Simulation summary

| Formula | Symmetry | Case | Theory | Calculated direct band gap [eV] | lab value |
|---|---|---|---|---|---|
| Mg2BaO3 | Immm, no. 71 | - | HSE06 | 4.928 | - |
| AlN | P42/mnm | +1.5% uniaxial strain along [110] | DD-RSH-CAM | 5.971 | AlN (F-43m): smallest direct gap 5.93 eV (film, spectroscopic ellipsometry) |
| PtSn2S3Se3 | Cm, no. 8 | ε_biax = +1% in the (001) plane | DD-r²SCANH | 1.900 | - |
| Rb2SeBr4 | I4/mmm | +2% biaxial strain in the (110) plane, other dimensions held | HSE06 | 2.984 | - |
| Bi2Pb2STe4 | R3m, no. 160 | - | r²SCAN+rVV10 | 0.434 | - |
| MoCdSrBaO6 | F-43m, no. 216 | in the unit cell of BaSrZnMoO6 | HSE06 | 3.822 | - |
| ordered Cd0.5Zn0.5S | P6_3mc, no. 186 | - | evGW@r²SCAN | 2.914 | - |
| Mg2SeTe | I-42d | - | vdW-DF | 2.403 | - |
| indium vanadate | F-43m, no. 216 | - | HSE06 | 5.509 | - |
| Ag2MgGeSe4 | I-4, no. 82 | - | r²SCAN+D3(BJ)-ATM | 1.022 | - |
| GaCl2I | C2/m, no. 12 | - | CAM-B3LYP | 6.960 | - |
| AgRbF6 | R-3m, no. 166 | at p = 1.5 GPa | DSH | 6.523 | - |